Computed values

| Formula | Symmetry | System | Theory | Remark | Result | experiment |
|---|---|---|---|---|---|---|
| wurtzite InP | P6_3mc | at 0.5 GPa | DFT (PBE) | - | volumetric strain -0.821 % | - |
| Cu2VSiO5 | P2_1 | - | PBE+U | - | calculated gap between occupied and unoccupied bands at the sampled k-points (may overestimate the band gap, reported as 0 below 0.1 eV) 0.00 eV | - |
| Sc2AlN3 (scandium aluminum nitride) | P-3m1 | under uniaxial strain of +0.8% in the [0001] direction | DFT (PBE) | - | calculated smallest direct gap 1.882 eV | - |
| PbSi3C2Ge2 | Cmm2 | - | GFN1-xTB (tight binding) | - | near-Fermi-level density of states (DOS, window half-width ≈ 0.2 eV) 0.257 states/eV per atom | - |
| FeNiO2F2 | Pc | - | r2SCAN meta-GGA | - | net magnetic moment μ 0.0 Bohr magnetons per atom | - |
| Pt-Ir-Al compound Pt3IrAl4 | R3 | under uniaxial strain of +2% in the [0001] direction | revPBE | - | near-Fermi-level density of states (DOS, window half-width ≈ 0.2 eV) 0.466 states/eV per atom | - |
| ZnTe (zinc telluride) | - | under uniaxial strain of +1.5% in the [110] direction | DFT (PBE) | without LO-TO splitting | highest optical phonon frequency at Γ 168 cm-1 | unstrained ZnTe (F-43m): highest zone-centre phonon = 176.8 cm⁻¹ (inelastic neutron scattering at room temperature) |
| MoW2S9 (molybdenum tungsten sulfide) | Cmmm | at 2 GPa | DFT (PBEsol) | - | cell volume per atom 27 Å^3/atom | - |
| Sn2PbSi | P-4m2 | on the lattice of Sn2GeSi | BLYP | doubtful | near-Fermi-level density of states (DOS, window half-width ≈ 0.2 eV) 0.083 states/eV per atom | - |
| Mn-Ni-Al compound MnNi3Al2 | P4/mmm | under uniaxial strain of -2.25% in the [100] direction | DFT (PBEsol) | - | cell volume per atom 12 Å^3/atom | - |
| Sc2GaAl3N6 (scandium gallium aluminum nitride) | Cm | - | PET-OMAD-S+D3(BJ) (machine-learned potential) | - | lowest zone-center optical phonon frequency (negative if imaginary) 175.3 cm-1 | - |
| beta-Si3N4 | P63/m | started as P63 | DFT (PBEsol) | - | static relative permittivity 8 | static permittivity = 7.9 (β, ceramic, 298 K) |
| Pt4Ge3Si3 | Pm | +4.5% shear strain between [100] and [001] | SevenNet-0 (machine-learned potential) | - | total energy per atom referenced to zero strain 4.106 meV/atom; shear stress τ 1.679 GPa | - |
| La-In compound LaIn3 | Pm-3m | - | r²SCAN+D3(BJ) | - | bulk elastic modulus 58 GPa | - |
| GaN (gallium nitride) | - | -0.75% equibiaxial strain in (0001) | GFN1-xTB (tight binding) | - | cell volume per atom 13 Å^3/atom | unstrained GaN (P63mc): volume = 11.52 Å³/atom (diffraction) |
| SrO2 (strontium oxide) | I4/mmm | - | r2SCAN meta-GGA | without LO-TO splitting | highest optical phonon frequency at Γ 931 cm-1 | highest zone-centre phonon = 865 cm⁻¹ (powder, Raman) |
| InTe (indium telluride) | I4/mcm | +1% equibiaxial strain in (001) | SevenNet-l3i5 (machine-learned potential) | without LO-TO splitting | highest optical phonon frequency at Γ 163 cm-1 | - |
| AlN (aluminum nitride) | - | under +3.6% shear between [0001] and [11-20] | r2SCAN meta-GGA | - | average nearest-neighbor distance 1.880 Å; minimum first-shell distance around Al 1.880 Å; longest center-to-vertex distance in the Al coordination polyhedron 1.899 Å | - |
| KBC7 | Amm2 | - | DFT (PBEsol) | - | mass density 1.896 g/cm³; average nearest-neighbor distance 1.615 Å; a-axis length 5.304 Å; lattice constant b 5.052 Å; c 8.756 Å; mean bond length between the K site and its 12 nearest neighbours 3.034 Å | - |
| SrZrO3 | Cm | - | HSE06@PBE | - | calculated smallest direct gap 5.427 eV | - |
| NbReS2Se2 | P-6m2 | - | DFT (PBEsol) | - | near-Fermi-level density of states (DOS, window half-width ≈ 0.2 eV) 0.742 states/eV per atom | - |
| rutile-type NiF2 | - | ε_biax = +1.6% in the (001) plane, all other strains zero | DFT (PBEsol) | - | average nearest-neighbor distance 2.007 Å; minimum first-shell distance around F 2.007 Å; longest center-to-vertex distance in the F coordination polyhedron 2.017 Å | - |
| Nb-W compound Nb3W4 | Cm | - | optB88-vdW | doubtful: the differences between the cells may be largely numerical noise or rounding | near-Fermi-level density of states (DOS, window half-width ≈ 0.2 eV) 0.525 states/eV per atom | - |
| BeZnSTe | Cm | +1.6% biaxial strain in the (001) plane | DFT (PBEsol) | - | m_e* 0.45 mₑ | - |
| InScSe3 (indium scandium selenide) | P6_3/mmc | - | SevenNet-0 (machine-learned potential) | - | elastic stiffness c44 16.97 GPa; Poisson's ratio (Hill) 0.433 | - |
| PtO2 (platinum oxide) | - | ultrathin sheet, ε_biax = -1.6% in plane | PW91 | without LO-TO splitting | highest optical phonon frequency at Γ 582 cm-1 | - |
| Ta5W2C7 (tantalum tungsten carbide) | R-3m | under uniaxial strain of -2% in the [1-100] direction | r2SCAN meta-GGA | - | cell volume per atom 11 Å^3/atom | - |
| LaYSc2O6 (lanthanum yttrium scandium oxide) | P4/mmm | - | DFT (PBEsol) | - | mass density 5.362 g/cm³; average nearest-neighbor distance 2.158 Å; a-axis length 4.002 Å; c 8.000 Å; mean bond length between the Sc site and its 6 nearest neighbours 2.001 Å | - |
| Nb2ZrN3 (niobium zirconium nitride) | P-3m1 | - | DFT (PBE) | - | near-Fermi-level density of states (DOS, window half-width ≈ 0.4 eV) 0.297 states/eV per atom | - |
| CSi5 | P3m1 | - | GFN1-xTB (tight binding) | - | bulk elastic modulus 92 GPa | - |
| Sn3C2Ge | P3m1 | - | PBE+D3(BJ) | - | E_form 0.8 eV atom⁻¹ | - |
| WMoSe2Te2 | P-6m2 | -0.75% equibiaxial strain in (0001) | HSE06 hybrid DFT | - | calculated band gap 1.0 eV | - |